First-principles data

1. IrSi (space group P2$_{1}$3): SevenNet-0 (machine-learned potential) ΔE$_{f}$ -0.63 eV per atom; vs expt.: IrSi (Pnma): formation enthalpy -128.8 kJ/mol (powder, high-temperature direct synthesis calorimetry)
2. GeSi$_{6}$C$_{7}$ (space group I$\bar{4}$m2): PBE ΔE$_{f}$ -0.17 eV per atom
3. Hg$_{2}$Mn$_{2}$N (space group Cmmm): LDA (remark: doubtful: it includes the strain energy of another functional's geometry) ΔE$_{f}$ 0.69 eV per atom
4. BaSr$_{2}$Pb$_{3}$O$_{9}$ (space group P$\bar{3}$m1): PBE ΔE$_{f}$ -1.60 eV per atom
5. TaVCN (space group P3m1): PBEsol ΔE$_{f}$ -0.75 eV per atom
6. Au4PbSiP2As2 (space group Amm2): PBEsol ΔE$_{f}$ 0.10 eV per atom
7. LiSc (space group P4mm): PBEsol ΔE$_{f}$ 0.12 eV per atom
8. Pd$_{5}$CoGe$_{3}$ (space group Amm2): BLYP (remark: doubtful: it includes the strain energy of another functional's geometry) ΔE$_{f}$ -0.24 eV per atom
9. spinel Mg$_{2}$SiO$_{4}$: SevenNet-l3i5 (machine-learned potential) ΔE$_{f}$ -2.74 eV per atom; vs expt.: formation enthalpy -513.3 kcal/mol (spinel, 298 K)
10. Zr2NS (space group R-3m): PBEsol ΔE$_{f}$ -1.77 eV per atom
11. RuNi$_{3}$Si$_{4}$ (space group Pm): LDA (remark: doubtful: it includes the strain energy of another functional's geometry) ΔE$_{f}$ -0.58 eV per atom
12. Pb2HfTiO6 (space group P4mm), started as Cm: MACE-MPA-0 (machine-learned potential) ΔE$_{f}$ -2.60 eV per atom